Computed values

compound  space group  system  functional  remark  theoretical electronic band gap [eV]  lab value
wurtzite GaP  P63mc  -  HSE  -  2.11  GaP (P63mc): band gap 2.19 eV (nanostructure, film, 10 K, photoluminescence excitation)
In$_{3}$Ga$_{2}$AlN$_{6}$  Cm  +3.6% [001]/[010] shear strain  HSE06@PBE  -  1.51  -
ordered Si$_{0.375}$Ge$_{0.625}$  P$\bar{4}$3m  ε$_{biax}$ = +1% in the (001) plane, all other strains zero  PBE0@PBE  -  1.31  -
ordered SrBr$_{1.5}$I$_{0.5}$  P$\bar{6}$m2  +2.25% biaxial strain parallel to (10$\bar{1}$0)  GW (G0W0 from LDA)  -  5.07  -
Sn2S3Te  -  sheet, on the lattice of W2S3Te  HSE  doubtful: the cells may differ in a second way, such as a distortion that only some of them made, so their differences needn't come from the stated change  0.00  -
WSeTe  P$\bar{6}$m2  +2% biaxial strain parallel to (0001)  LDA  doubtful: so small a gap may close between the k-points  0.03  -
Cs$_{2}$AgGaCl$_{6}$  P$\bar{3}$m1  +2.4% strain along [0001], no Poisson relaxation  PW91  -  2.47  -
Tl$_{6}$AsSbO$_{6}$  Cm  under 3 GPa  r²SCAN+rVV10  -  1.40  -
β′-AgZn  -  -2.25% biaxial strain parallel to (001)  LAK  -  0.00  unstrained AgZn (phase not stated): band gap 0 eV (metallic, no gap)
BaZnOSe  Pm  +3% biaxial strain parallel to (001)  PW91  -  1.22  -
InGa3PAs3  Pmm2  +1.5% uniaxial strain along [010]  GGA-PBE  doubtful: the gap is so narrow that the bands may be crossed or inverted  0.10  -
HfZr$_{2}$TaN$_{4}$  P3m1  ε$_{biax}$ = -1.5% in the (0001) plane, all other strains zero  GGA-PBE  -  0.00  -
Zn$_{2}$Ge$_{2}$AsP$_{3}$  C2  under 1.5 GPa  GGA-PBEsol  -  1.03  -
zinc-blende AlP  F$\bar{4}$3m  -  GGA-PBE  -  1.63  band gap 2.41 eV (adamantine, 300 K)
Mo$_{2}$N  I4$_{1}$/amd  +3.6% biaxial strain parallel to (001)  GGA-PBE  -  0.00  unstrained Mo2N (phase not stated): band gap 0 eV (a metal, no gap)
NbWSe2Te2  P-6m2  -1.5% uniaxial strain along [11-20]  rev-vdW-DF2  -  0.00  -